DFT results

formula, symmetry, case, theory, remark, result, experiment
rhombohedral Sc2I3Br3, R3, -, r2SCAN+D3(BJ), -, hole eff. mass (directional harmonic avg.) 0.712 mₑ, -
WMoS4, -, sheet, DFT (PBEsol), -, ionization energy 5.86 eV, -
cubic VO2, Fm-3m, -, DFT (PBE), -, mean density of states in a window of roughly ±0.2 eV centred on E_F 0.655 states/eV per atom; mean carrier speed at the Fermi energy 1.463 10⁵ m/s; near-E_F spin polarization 100 %; largest local magnetic moment (spin contribution) 1.002 μB, -
rhombohedral KLiNb2O6, R3, -, MACE-MPA-0 (machine-learned potential), -, wavenumber of the lowest-lying optical phonon at the Brillouin zone centre (negative if imaginary) 46.45 1/cm, -
trigonal In2GaAlSb4, P3m1, under biaxial strain of -2.4% in the (0001) plane, DFT (PBEsol), -, energy relative to the unstrained structure 12.10 meV atom⁻¹; avg. in-plane stress (+ = tension) -2.632 GPa, -
cubic perovskite LaAlO3, -, "+2% (001) biaxial strain, out-of-plane dimension fixed", HSE06@PBE, -, calculated smallest direct gap 5.128 eV, "unstrained LaAlO3 (R-3c): band gap = 5.6 eV (single crystal, optical measurement)"
tetragonal BaO2, I4/mmm, +1% uniaxial strain along [100], WC, -, hole eff. mass (directional harmonic avg.) 2.934 mₑ; energy relative to the unstrained structure 0.449 meV atom⁻¹; uniaxial stress σ (positive in tension) 1.014 GPa, -
SnMgO2, -, "isolated sheet, in the SnCdO2 lattice", LDA (VWN), -, calculated energy band gap 2.20 eV, -
monoclinic Ba2SrTi3O9, Pm, under biaxial strain of -0.8% in the (001) plane, DFT (PBE), -, hole eff. mass (directional harmonic avg.) 1.299 mₑ; energy relative to the unstrained structure 0.782 meV atom⁻¹; avg. in-plane stress (+ = tension) -1.150 GPa, -
Cd4MgS3Te2, I4mm, -, MACE-MPA-0 (machine-learned potential), -, volume per atom 24.5 Å³/atom, -
tetragonal GaAlBi2, P-4m2, "+2% uniaxial deformation along [001], cell otherwise fixed", DFT (PBE), -, energy relative to the unstrained structure 2.203 meV atom⁻¹; uniaxial stress σ (positive in tension) 0.984 GPa, -
Na2WO4, Fd-3m, -, DFT (PBEsol), -, electron band mass 0.52 mₑ, -
tetragonal Ba2TiTaO6, P4/mmm, under biaxial strain of -2.4% in the (100) plane, DFT (PBE), -, calculated energy band gap 0.00 eV, -
rhombohedral Ca2Si3C, R32, -2.4% uniaxial deformation along [1-100], PET-MAD-S 1.6 (machine-learned potential), -, volume per atom 17.5 Å³/atom, -
tetragonal Ti6AgAu, P4/mmm, P4/mmm atomic arrangement with 67% mixed pairs, DFT (PBE), -, mass per unit volume 7.213 g cm⁻³; mean nearest-neighbour (NN) spacing 2.884 Å, -
cubic Mg2FeH6, Fm-3m, -, r2SCAN meta-GGA, without LO-TO splitting, top zone-centre optical mode 1993 1/cm, highest zone-centre phonon = 1873 cm⁻¹ (Raman and inelastic neutron scattering)
A-site-ordered perovskite BaLaCo2O6, P4/mmm, "[001], [110] shear strain component = +4.5%", DFT (PBE), -, mean nearest-neighbour (NN) spacing 2.082 Å; shortest Ba nearest-neighbour distance 2.770 Å; longest center-to-vertex distance in the Ba coordination polyhedron 2.894 Å, -
CoPdPt2Ge2Si2, I4mm, +1.5% biaxial strain in the (001) plane, DFT (PBEsol), -, mean density of states in a window of roughly ±0.2 eV centred on E_F 0.220 states/eV per atom; energy relative to the unstrained structure 5.126 meV atom⁻¹; avg. in-plane stress (+ = tension) 3.850 GPa, -
rock-salt CoO, Fm-3m, -, MS2, not the ground state; doubtful: it includes the strain energy of another functional's geometry, enthalpy of formation -0.73 eV atom⁻¹, "formation enthalpy = -238.9 kJ/mol (cubic, 298 K)"
tetragonal GeSiS4, I-4, +2.4% uniaxial deformation along [110], WC, -, electron band mass 0.69 mₑ, -
fcc Co, -, -, SCAN, -, mean density of states in a window of roughly ±0.2 eV centred on E_F 0.591 states/eV per atom; mean carrier speed at the Fermi energy 5.460 10⁵ m/s; near-E_F spin polarization -56.60 %; largest local magnetic moment (spin contribution) 1.831 μB, "Co (cubic close-packed (fcc), nanocrystalline, Fm-3m): ordered moment = 1.8 μB (film, 21.6 nm, for Co, 300 K, SQUID magnetometry)"
orthorhombic ReTeMoO9, Amm2, in the CrTeMoO9 lattice, r2SCAN meta-GGA, doubtful, mean density of states in a window of roughly ±0.4 eV centred on E_F 0.191 states/eV per atom, -
rhombohedral SnGe2Si7, R3m, -, PET-MAD-S 1.6 (machine-learned potential), -, elastic modulus C44 39.93 GPa, -
monoclinic PtAg3, P2/m, in the PtCu3 lattice, DFT (PBEsol), -, mean density of states in a window of roughly ±0.2 eV centred on E_F 0.284 states/eV per atom; mean carrier speed at the Fermi energy 8.958 10⁵ m/s, -
W2Nb2STe7, Cm, -, r2SCAN meta-GGA, doubtful, mean density of states in a window of roughly ±0.4 eV centred on E_F 0.474 states/eV per atom, -
tetragonal Pb2ScNbO6, P4/mmm, -, DFT (PBEsol), -, calculated smallest direct gap 1.397 eV, "Pb2ScNbO6 (alloy, Pm-3m): band gap = 3.2 eV (optical absorption edge)"
orthorhombic MnFePtNi, Pmmm, +1.6% uniaxial deformation along [100], WC, -, magnetization M 1.74 Bohr magnetons per atom, -
NbWS2Se2, -, isolated sheet, DFT (PBEsol), -, enthalpy of formation -0.85 eV atom⁻¹, -
monoclinic Pb4SnS2Te3, C2/m, under biaxial strain of +0.5% in the (001) plane, HSE06 hybrid DFT, -, calculated energy band gap 0.39 eV, -
monoclinic In2Ga3AlN6, Cm, under biaxial strain of +1.5% in the (100) plane, MACE-MPA-0 (machine-learned potential), -, energy relative to the unstrained structure 5.570 meV atom⁻¹; avg. in-plane stress (+ = tension) 4.436 GPa, -
trigonal BaSr2MgSn2O8, P-3m1, -, HSE06@PBE, -, calculated energy band gap 3.81 eV, -
YSc2N3, P-3m1, -, HSE06 hybrid DFT, doubtful: it includes the strain energy of another functional's geometry, ΔE relative to the C2/m ordered structure (50% unlike pairs) -11.31 meV atom⁻¹, -